Within HSE06 hybrid DFT, K2CdSnTe4 in I-42m is found to have a theoretical Eg of 1.46 eV. Within HSE06 hybrid DFT, ZrCuRbS3 in Cmcm is found to have a theoretical Eg of 1.50 eV. In experiments on it, the band gap is 1.44 eV (diffuse reflectance). Within HSE06 hybrid DFT, MnZnNCl in P3m1 is found to have a theoretical Eg of 0.00 eV. Co2W2SiP in Cmcm was studied in r2SCAN meta-GGA, where its theoretical Eg equals 0.00 eV. Ag2CdSnSe4 in Pmn21 was studied in HSE06 hybrid DFT, where its theoretical Eg equals 0.80 eV. Within GGA-PBE, RuLaNaH6 in F-43m is found to have an enthalpy of formation of -0.50 eV per atom. Zn3K2As3 in P-62m was studied in r2SCAN+rVV10, where its enthalpy of formation equals -0.34 eV per atom. Within r2SCAN+rVV10, VCrKO6 in P2_1 is found to have an average volume per atom of 13.6 Å^3/atom. Within r2SCAN+rVV10, ordered ZrSe0.5S1.5 in P-3m1 is found to have an average volume per atom of 23.6 Å^3/atom. Within r2SCAN+U, pyrochlore Mn2Sb2O7 is found to have an average volume per atom of 11.9 Å^3/atom. Experimentally, Mn2Sb2O7 (P3121) has a volume of 11.81 Å³/atom (diffraction). TiMn in Pm-3m was studied in GGA-PBE, where its volumetric mass density equals 6.37 g/cc, its energy relative to competing phases equals -32 meV/atom, its E_coh equals 4.83 eV per atom and its N(EF) equals 1.05 per eV per atom. CoNa2S2 in Ibam was studied in r2SCAN meta-GGA, where its largest site-resolved magnetic moment equals 2.18 μ_B, its saturation magnetisation μ_0M_s equals 0.00 T and its FM stabilisation energy against the most favourable competing order equals -125 meV per magnetic atom.